Simulation summary

Crystal & Space group & Case & Method & Result & expt. \\
\hline
rhombohedral TlBe$_{2}$F$_{5}$ & R3, rhombohedral & - & r²SCAN+rVV10 & density 4.66 g/cm³; energy above competing phases 32 meV/atom; cohesive energy 4.93 eV/atom & - \\
orthorhombic Mn$_{3}$Rh & Pmma, orthorhombic & - & r2SCAN & energy of formation -0.29 eV/atom & - \\
hexagonal BiSeI & P6$_{3}$mc, hexagonal & - & HSE06+D3 & computed band gap 1.97 eV & BiSeI (SbSI type, Pnma): band gap 1.32 eV \\
cubic Re$_{3}$As$_{7}$ & Im-3m, cubic & - & r2SCAN & volume 17.0 Å³/atom & volume 16.55 Å³/atom (diffraction) \\
monoclinic RbGaRu$_{2}$O$_{6}$ & P2$_{1}$/m, monoclinic & - & r²SCAN+rVV10 & energy of formation -1.48 eV/atom & - \\
ZnRu2O4 & Fd-3m & u: 5.0, double counting: following, kelvin: 600 & PBEsol+DMFT at 600 K with U = 5 eV & magnetic ions' share of the states at the poorer edge of the gap by DMFT, taken as 0 if there is no gap or a wide band sets it 0.0 % & - \\
beta-Cu$_{2}$HgI$_{4}$ & I-42m, tetragonal & - & r²SCAN+rVV10 & net moment 0.00 μB/atom & - \\
triclinic BiNiReO$_{6}$ & P-1, triclinic & - & a learned potential, on a structure that the potential relaxed and DFT didn't & volume by a learned potential, on a structure that it relaxed and DFT didn't 14.94 Å³ per atom; formation energy by a learned potential, on a structure that it relaxed and DFT didn't -1.377 eV per atom; energy above rivals by a learned potential, on a structure that it relaxed and DFT didn't 65 meV per atom & - \\
Cs2ZrF6 & Pnnm & - & r2SCAN & computed least direct gap 7.64 eV & - \\
tetragonal Na$_{4}$AsI & P4/mmm, tetragonal & - & HSE06 & computed least direct gap 1.29 eV & - \\
KFe4Nb3O12 & P1 & - & r²SCAN+U & net moment 0.00 μB/atom & - \\
TiRh3 & Pm-3m & - & PBE & bulk modulus 231 GPa & - \\
triclinic Na$_{3}$Li$_{5}$Fe$_{4}$O$_{12}$ & P1, triclinic & - & r²SCAN+U & volume 9.5 Å³/atom & - \\
monoclinic AlOF & P2$_{1}$/c, monoclinic & - & HSE06+D3 & computed least direct gap 7.28 eV; density 3.29 g/cm³; energy above competing phases 86 meV/atom & - \\
CsVTeO6 & Imma & - & r2SCAN & shear modulus 100 GPa; Young's modulus 240 GPa & - \\
CsAsS2 & R3m & - & r2SCAN & energy of formation -0.73 eV/atom & - \\